DFT results

According to N12, V substituting for Nb in NbRh [P4/mmm] (1 in 16) (remark: doubtful: it includes the strain energy of another functional's geometry) has a ΔE_sub of 0.2 eV.

At the r²SCAN+SOC level, Sn substituting for In in Pd8In2Bi [Cmmm] (1 in 6) shows an average DOS within approximately ±0.4 eV of the Fermi level of 0.364 states/eV per atom.

At the GGA-PBEsol level, InPdPt [C2/m] (remark: without LO-TO splitting) shows a highest-frequency Γ mode without LO–TO splitting of 192 cm-1.

According to r²SCAN+SOC, the (0001) surface of Ti2VMo2 [R-3m] (13.5 Å film) has an average DOS within approximately ±0.2 eV of the Fermi level of 1.175 states/eV per atom.

According to GGA-PBEsol, Ca6O8V [I4/mmm] has a cell length a of 6.599 Å and a cell parameter along the c axis of 9.333 Å.

According to GGA-PBEsol, Sc2ZrAl5 [I4/mmm] (remark: doubtful: it relaxed to a cell whose proportions differ from the given one's by over 8%) has an average DOS within approximately ±0.4 eV of the Fermi level of 0.511 states/eV per atom.

According to GGA-PBEsol, Ti2Ni [I4/mcm] has a volume of 14 A^3/atom. Experimentally, Ti2Ni (Fd-3m) has a volume of 15.11 Å³/atom (diffraction).

At the r²SCAN level, CoCrGa2Ir2Ti2 [P-4m2] shows an average DOS within approximately ±0.4 eV of the Fermi level of 0.506 states/eV per atom, a spin polarization ratio near the Fermi energy of -8.44 % and a largest single-site spin moment (m_max) of 2.650 Bohr magnetons.